tetragonal ordered Zr2.5Ti0.5Sn in I4/mmm; TM; atomic volume: 21 Å³/atom
cubic SrCaAuSb in F-43m, +0.75% uniaxial strain along [100]; PBEsol; strain energy per atom: 0.268 meV atom⁻¹; uniaxial normal stress (compression negative): 0.421 GPa
tetragonal ordered BeS0.5Se0.5 in P-4m2, +1.6% uniaxial strain along [110]; r2SCAN; theoretical band gap Eg: 3.0 eV
η-AuSn4 in Ccce, +1.6% uniaxial strain along [100]; PBEsol (remark: without LO-TO splitting); highest Γ-point phonon frequency: 139 1/cm
tetragonal MgAg4Zn2Ga in P4/mmm; PBEsol (remark: without LO-TO splitting); highest Γ-point phonon frequency: 254 1/cm
hexagonal CaMoN2 in P6_3/mmc; PET-MAD-S 1.6+D3(BJ) (machine-learned potential); C44: 163.3 GPa; Poisson's ratio (Voigt–Reuss–Hill average): 0.210; longitudinal wave speed cL in a polycrystal: 8.449 km s⁻¹; S-wave velocity of the polycrystalline material: 5.119 km s⁻¹; Debye temperature derived from elastic moduli: 754.7 K
B2NP in P-4m2, -1% biaxial strain in the (001) plane; GFN1-xTB (tight binding); strain energy per atom: 2.723 meV atom⁻¹; average in-plane stress (tensile positive): -5.008 GPa
rhombohedral CdAlF6 in R-3m, on the lattice of CdTlF6; r2SCAN+SOC; D(E) averaged from about 0.2 eV below to about 0.2 eV above EF: 1.773 states/eV per atom
Ge5SiC2 in R3m; PBEsol; lowest ω_opt(Γ) (< 0 if imaginary): 58.11 1/cm
orthorhombic ordered In0.5Ga0.5S in Pmn2_1; PBEsol; average electron effective mass: 0.27 m₀
Ti2Pt2PbSi in R3m; vdW-DF-cx; theoretical Eg (direct): 1.027 eV
rhombohedral HgHfF6 in R-3; r2SCAN (remark: doubtful: it relaxed to a cell whose proportions differ from the given one's by over 8%); atomic volume: 16 Å³/atom
Rh2In3 in P-3m1; PET-OMat-S (machine-learned potential) (remark: without LO-TO splitting); highest Γ-point phonon frequency: 186 1/cm
trigonal MgCa2F6 in P-31m, -1.5% uniaxial strain along [0001]; r2SCAN; static dielectric constant κ: 7
beta-gallium selenide, +1.5% uniaxial strain along [1-100]; r2SCAN+D3(BJ); atomic volume: 25 Å³/atom; vs expt.: unstrained GaSe (P63/mmc): volume = 24.24 Å³/atom (diffraction)
rhombohedral FrOsF6 in R-3m; PBEsol; enthalpy of formation: -2.2 eV atom⁻¹
rhombohedral ordered Mg0.2Cd0.8Se in R3m, +2.4% biaxial strain in the (0001) plane; PBEsol; lowest ω_opt(Γ) (< 0 if imaginary): 25.13 1/cm
tetragonal Mg2La2Pd in I4/mmm, +1.5% biaxial strain in the (001) plane; PBEsol (remark: without LO-TO splitting); highest Γ-point phonon frequency: 211 1/cm
cubic MgScAgNi in F-43m; PET-OMat-S (machine-learned potential); G_Hill: 26.70 GPa; Young's modulus (Voigt–Reuss–Hill average): 72.50 GPa; C11: 106.2 GPa; C12: 74.03 GPa; C44: 37.49 GPa; Poisson's ratio (Voigt–Reuss–Hill average): 0.357
cubic Pt3Rh in Pm-3m, at 6 GPa; MS0; theoretical band gap Eg: 0.0 eV
tetragonal WPtCu in P4/nmm; HSE06; D(E) averaged from about 0.2 eV below to about 0.2 eV above EF: 0.355 states/eV per atom
monoclinic Mg3La3AlGa2Si3 in C2; mBEEF; D(E) averaged from about 0.4 eV below to about 0.4 eV above EF: 0.367 states/eV per atom
monoclinic CaIn2Sb in C2/m; PET-OMat-S (machine-learned potential); highest Γ-point phonon frequency of the simulation cell: 167.4 1/cm
tetragonal ordered Cd0.8Zn0.2Se0.2Te0.8 in I-4m2; r2SCAN+rVV10+SOC; enthalpy of formation: -0.5 eV atom⁻¹
tetragonal lithium oxide in P4_2/mnm, +1% biaxial strain in the (001) plane; r2SCAN; atomic volume: 10 Å³/atom; vs expt.: unstrained Li2O (Fm-3m): volume = 8.22 Å³/atom (diffraction)
InHCl in I4/mmm, at 2 GPa; evGW@r2SCAN; theoretical band gap Eg: 4.7 eV
ZrV4W in F-43m, at 3 GPa; SevenNet-l3i5 (machine-learned potential); atomic volume: 15 Å³/atom
BaZn2Sb in P4mm; PBEsol; enthalpy of formation: -0.2 eV atom⁻¹
Mn6Al2GaSi3 in Immm; PBEsol+DMFT; largest screened d-shell local moment in the paramagnetic phase: 1.944 μ_B; max. instantaneous d moment: 2.560 μ_B
TaVGa2 in Amm2, +1.6% biaxial strain in the (001) plane, other dimensions held; PBEsol (remark: without LO-TO splitting); highest Γ-point phonon frequency: 295 1/cm
cubic Fr2AgGaF6 in Fm-3m, -0.75% biaxial strain in the (111) plane; PET-MAD-S 1.6 (machine-learned potential); atomic volume: 18 Å³/atom
monoclinic YAgS2 in P2/m; r2SCAN; orientationally averaged electronic relative permittivity εr,∞: 6.182; mean long-wavelength refractive index: 2.486